DFT results

Ga$_{2}$Ru (I4/mmm, no. 139) by GAM -> E$_{form}$ -0.7 eV atom⁻¹; vs experiment: Ga2Ru (Fddd): formation enthalpy = -123 kJ/mol (give or take 0.017, by direct synthesis calorimetry)
ZnAu$_{2}$ (Cmc2$_{1}$, no. 36) by rVV10 -> E$_{form}$ -0.1 eV atom⁻¹
VCl$_{3}$ (R-3c, no. 167) by SCAN (remark: doubtful: it includes the strain energy of another functional's geometry) -> E$_{form}$ -1.6 eV atom⁻¹; vs experiment: VCl3 (R-3): formation enthalpy = -137 kcal/mol, or -1.49 eV/atom (298 K)
RbNaO$_{2}$ (Imm2, no. 44) by MACE-MPA-0 (machine-learned potential) -> E$_{form}$ -1.1 eV atom⁻¹
Ta$_{5}$HfN$_{6}$ (P-6m2, no. 187) by r2SCAN -> E$_{form}$ -1.3 eV atom⁻¹
Cu$_{3}$SbS$_{4}$ (P-43m, no. 215) by r2SCAN -> E$_{form}$ -0.3 eV atom⁻¹; vs experiment: Cu3SbS4 (I-42m): formation enthalpy = -0.259 eV/atom (298 K, EMF)
PbZnAg$_{2}$S$_{4}$ (I-4, no. 82) by PET-OMat-S (machine-learned potential) -> E$_{form}$ -0.3 eV atom⁻¹
Cd$_{3}$Pb$_{2}$S$_{3}$Te$_{2}$ (R3m, no. 160) by PBEsol -> E$_{form}$ -0.4 eV atom⁻¹
Ti$_{2}$PbSnO$_{6}$ (I4mm, no. 107) by HSE06 -> E$_{form}$ -2.4 eV atom⁻¹
KCoS2 (R3m) by LDA (remark: doubtful: it includes the strain energy of another functional's geometry) -> E$_{form}$ -0.8 eV atom⁻¹
AlGa$_{3}$AsSb$_{2}$P (Pm, no. 6) by LDA -> E$_{form}$ -0.2 eV atom⁻¹
HfCdAu$_{2}$Se$_{2}$Te$_{2}$ (Fmm2, no. 42) by HSE06 -> E$_{form}$ -0.5 eV atom⁻¹